Simulation summary

Calculations on Lu2O3(0001) surface (P-3m1) (film thickness 11.3 Å) with PBE (remark: doubtful: it includes the strain energy of another functional's geometry) yield a γ_surf of 0.52 J/m2.

With HSE06@PBE, we obtain for SnPb2S2Se (P3m1) (+1% biaxial strain in the (0001) plane) a theoretical width of the largest electronic gap close to EF of 0.473 eV and a theoretical energy gap between occupied and unoccupied states of 0.473 eV.

Calculations on NiCoGeSi(001) surface (P21/m) (film thickness 17.8 Å) with PW91 (remark: doubtful: it includes the strain energy of another functional's geometry) yield a γ_surf of 1.60 J/m2.

Calculations on zinc-blende ZnSe(110) surface (film thickness 11.9 Å) with PBE+D3 yield a VBM depth below vacuum of 5.85 eV. Experiment gives it an ionisation energy of 6.82 eV ((110) face).

With PBE0@PBE, we obtain for a 2D form of HfS3 (P21/m) (layer count 1) a VBM depth below vacuum of 6.84 eV.

With RPBE, we obtain for AuCoSe4(010) surface (P21/c) (film thickness 12.0 Å) a mean density of states in a window of roughly ±0.2 eV centred on EF of 0.562 states/eV per atom, a near-EF spin polarization of -4.84 % and a largest on-site spin moment of 1.116 Bohr magnetons.

With PBE, we obtain for face-centered cubic Au(311) surface (film thickness 6.2 Å) (remark: doubtful: it includes the strain energy of another functional's geometry) a γ_surf of 0.91 J/m2. As measured, Au (fcc, Fm-3m) has a mean surface energy of 1.4 J/m².

With PBE, we obtain for the (110) surface of YPtSb (F-43m) (4.6 Å film) a VBM depth below vacuum of 3.48 eV.

With PBEsol, we obtain for TiGeSi(001) surface (C2/c) (film thickness 4.3 Å) a mean density of states in a window of roughly ±0.2 eV centred on EF of 0.769 states/eV per atom.

With PET-OMAD-S (machine-learned potential), we obtain for the (11-20) surface of InGaPSb (R3m) (6.4 Å film) a γ_surf of 0.41 J/m2.

With MACE-MPA-0 (machine-learned potential), we obtain for TiSiO4(100) surface (C2/m) (film thickness 4.4 Å) a γ_surf of 1.04 J/m2.

With HSEsol, we obtain for chalcopyrite MgSiAs2(110) surface (film thickness 4.2 Å) a theoretical Eg^dir of 1.916 eV. As measured, bulk MgSiAs2 (I-42d) has a band gap of 1.83 eV.

Calculations on a (001) film of CoO (about 12 Å thick, with Mn for the outermost Co) with PBEsol yield an average nearest-neighbor distance ⟨dNN⟩ of 2.082 Å, a z_max − z_min of the atomic positions of 10.81 Å and a shortest interatomic distance between a substituted site and the remainder of the film of 2.097 Å.

With AM05, we obtain for NaCl-type LaO a mean density of states in a window of roughly ±0.4 eV centred on EF of 0.439 states/eV per atom.

Calculations on AlGa2AsSb2(11-20) surface (P3m1) (film thickness 4.2 Å) with r2SCAN yield a γ_surf of 0.47 J/m2.

With SevenNet-l3i5 (machine-learned potential), we obtain for a neutral H_i center in ordered Sn0.5Si0.5C (P3m1) (pure-element reservoirs, 32-atom supercell) a formation energy E_f of 0.57 eV.